With PBE, we obtain for the (11-20) facet of Ag2LiCl2Br (#156) (5.8 Å thick layer) (remark: doubtful: it includes the strain energy of another functional's geometry) an E_surf of 0.1 J/m². Calculations on a sheet of Ge2C3 (R3m) (2 layers) with rev-vdW-DF2 (remark: doubtful) yield a WF of 4.6 eV. Calculations on SnPb2Si3Ge6 (#8) with PBEsol yield a calculated VBM–CBM gap of 0.0 eV. Calculations on Ti3MoN2 (#44) with PET-MAD-S 1.6 (machine-learned potential) yield a formation energy per atom of -1.2 eV atom⁻¹. With MACE-MPA-0 (machine-learned potential), we obtain for the (110) facet of MnCoNi2 (#216) (5.9 Å thick layer) an E_surf of 1.9 J/m². Calculations on the (001) surface of TaMo2 (Cmcm) (4.5 Å film) with MACE-MPA-0 (machine-learned potential) yield an E_surf of 2.6 J/m². Calculations on ThReB4 (#65) with PBEsol yield a density of states within about 0.4 eV of the Fermi energy of 0.283 states/eV per atom. With vdW-DF-cx, we obtain for a sheet of α-SnS (Pnma) (2 layers) a CBM depth below vacuum of 3.3 eV. Measurements on SnS (Pnma) find an electron affinity of 3.65 eV (single crystal, 300 K, XPS and IPES). With PBEsol, we obtain for Pb substituting for In in InGaAl2O6 (Cm) (1 in 4) a total spin moment m_s of the cell of 0.926 Bohr magnetons and a maximum spin magnetic moment on a single atom of 0.230 Bohr magnetons. With MACE-MPA-0+D3(BJ) (machine-learned potential), we obtain for ZrCl4 (#13) an average volume per atom of 28 Å^3/atom. Measurements on ZrCl4 (P2/c) find a volume of 27.82 Å³/atom (diffraction). Calculations on Sc3InAlN5 (#107) with PBEsol yield a calculated largest gap near E_F of 0.296 eV and a calculated energy gap between occupied and unoccupied states of 0.296 eV. With HSE06@PBE, we obtain for the (11-20) surface of α-GeTe (R3m) (12.5 Å film) a calculated minimum direct band gap of 1.049 eV.